Calculated properties

ZrCu$_{4}$S$_{4}$ in I$\bar{4}$2m, No. 121, biaxial ε$_{∥}$ = +0.8%, (110) plane by MS-B86bl => calculated direct band gap 1.827 eV
AuCuTlRbI$_{4}$ in C2, No. 5 by r2SCAN0 => calculated energy band gap 4.57 eV
AlGaHf$_{4}$N$_{2}$ in P$\bar{6}$m2, No. 187 by PET-MAD-S 1.6 (machine-learned potential) (remark: without LO-TO splitting) => highest phonon wavenumber at q = 0 (without LO–TO splitting) 535 1/cm
PdAuZrMg in F$\bar{4}$3m, No. 216 by HSE06 => DOS within ~0.2 eV of E$_{F}$ 0.539 states/eV per atom, average electron speed at the Fermi level 6.389 10⁵ m/s, VRH shear modulus G 31.96 GPa, modulus of elasticity (Hill average) 88.42 GPa, elastic constant C$_{11}$ 160.5 GPa, elastic constant C$_{12}$ 109.2 GPa
ScPO$_{4}$ in P2$_{1}$/c, No. 14 by HSE12 => calculated energy band gap 5.55 eV [observed: ScPO4 (I41/amd): band gap 7.2 eV]
InPd$_{2}$Cu in Fm$\bar{3}$m, No. 225 by WC => DOS within ~0.2 eV of E$_{F}$ 0.410 states/eV per atom, average electron speed at the Fermi level 7.991 10⁵ m/s
CuRu$_{2}$W in P4/mmm, No. 123, lattice parameters set to WPt$_{2}$Cu values by HSE06 => calculated energy band gap 0.00 eV
HfY$_{2}$MgO$_{6}$ in R$\bar{3}$, No. 148 by r2SCAN => lowest Γ-point phonon frequency excluding acoustic modes (imaginary reported as negative) 119.4 1/cm, directionally averaged lattice thermal conductivity κ$_{L}$ at 300 K 3.677 W m⁻¹ K⁻¹, κ$_{lat}$ ⊥ c at 300 K 4.453 W m⁻¹ K⁻¹, lattice thermal conductivity κ$_{L}$ along c at 300 K 2.126 W m⁻¹ K⁻¹, average lattice thermal conductivity of the isotopically pure crystal at 300 K 3.682 W m⁻¹ K⁻¹
Ta$_{2}$Zr$_{2}$SiGe in Imma, No. 74 by r2SCAN => formation energy -0.73 eV per atom
BaSb2Al2O7 in R32, +2.4% uniaxial strain along [11-20], other dimensions held by GLLB-SC => calculated energy band gap 5.55 eV
HfNbB$_{2}$ in Amm2, No. 38, lattice parameters set to NbWB$_{2}$ values by LDA => calculated energy band gap 0.00 eV
Be$_{2}$SiGeP$_{3}$Sb in P1, No. 1 by HSE06 => calculated energy band gap 1.03 eV
NiAuIrTa in I$\bar{4}$m2, No. 119 by HSE06 => calculated energy band gap 0.00 eV
Ca2CuPt3 in R-3m by PBEsol => ρ$_{calc}$ 11.41 g/cm^3, average nearest-neighbor distance 2.746 angstrom, lattice parameter a 5.428 angstrom, c-axis length 12.47 angstrom, avg. NN distance at the Cu site (6 neighbors) 2.603 angstrom
Be$_{2}$LiKSb$_{2}$ in P$\bar{3}$m1, No. 164 by PBEsol => Θ$_{D}$ (elastic) 293.8 K
TlIrHfMg in F$\bar{4}$3m, No. 216 by PET-OMAD-S (machine-learned potential) => bulk modulus 138 GPa
ordered ZnGa$_{0.5}$Al$_{0.5}$ in C2/m, No. 12, under 12 GPa pressure by HSE06 => calculated energy band gap 0.00 eV
AuCd-type IrMo, biaxial ε$_{∥}$ = +1%, (001) plane by HSEsol+SOC => V/N 14.5 Å^3/atom [observed: unstrained IrMo (Pmma): volume 14.64 Å³/atom (diffraction)]
HfMg$_{6}$O$_{8}$ in Fm$\bar{3}$m, No. 225 by HSE06 => calculated energy band gap 6.19 eV
SnSrF$_{6}$ in P312, No. 149 by rev-vdW-DF2 => V/N 17.7 Å^3/atom
ZnC2N2S2 in C2/m by vdW-DF-C09 => electron effective mass m* 1.08 m_e
InAu$_{3}$ in Pmmn, No. 59, biaxial ε$_{∥}$ = -0.75%, (001) plane by r2SCAN => DOS within ~0.2 eV of E$_{F}$ 0.285 states/eV per atom, energy difference ΔE with respect to the unstrained lattice 1.066 meV per atom, average in-plane normal stress (+ tensile, − compressive) -1.287 GPa
CuSbAs$_{2}$ in I$\bar{4}$2d, No. 122 by r2SCAN => V/N 24.2 Å^3/atom
BaSe$_{3}$ in C2/m, No. 12 by r2SCAN => ρ$_{calc}$ 5.254 g/cm^3, average nearest-neighbor distance 2.828 angstrom, lattice parameter a 10.51 angstrom, cell length b 5.094 angstrom, c-axis length 4.502 angstrom, interaxial angle β in the conventional cell 101.0 degrees [observed: BaSe3 (BaS3 type, P-421m): density 5.52 g/cm³ (X-ray powder diffraction)]
L12 Ni3Fe in Pm-3m, +2.4% biaxial strain in the (001) plane by LDA => calculated energy band gap 0.00 eV
CoV in P2$_{1}$/m, No. 11 by PBEsol (remark: without LO-TO splitting) => highest phonon wavenumber at q = 0 (without LO–TO splitting) 312 1/cm
SnTi$_{3}$ in Pm$\bar{3}$m, No. 221, biaxial ε$_{∥}$ = -1.6%, (001) plane by BEEF-vdW => V/N 18.0 Å^3/atom
TlNaSe$_{2}$ in R$\bar{3}$m, No. 166 by PBEsol (remark: without LO-TO splitting) => highest phonon wavenumber at q = 0 (without LO–TO splitting) 161 1/cm
AuAlSSe in I212121 by SG4 => formation energy -0.45 eV per atom
ZnMgCd$_{4}$Se$_{5}$Te in Cm, No. 8 by BLYP+D3(BJ) => directionally averaged hole effective mass (harmonic mean) 0.274 m_e, enthalpy of mixing ΔH$_{mix}$ from the Cm end members Cd$_{4}$Zn$_{2}$Se$_{5}$Te and Cd$_{4}$Mg$_{2}$Se$_{5}$Te 8.330 meV per atom
Cu₂SrGeSi in No. 107 by rev-vdW-DF2 => DOS within ~0.2 eV of E$_{F}$ 0.320 states/eV per atom
LaAgCuZn3 in Amm2 by PBEsol => V/N 17.5 Å^3/atom